Calculations on hexagonal MoP with r2SCAN yield a mean atomic volume of 14.5 A^3/atom. When it is measured, the volume is 14.35 Å³/atom (diffraction).
Calculations on SnScO (P4/nmm) with r2SCAN yield an elastic shear modulus of 34 GPa and a Young's modulus (Y) of 91 GPa.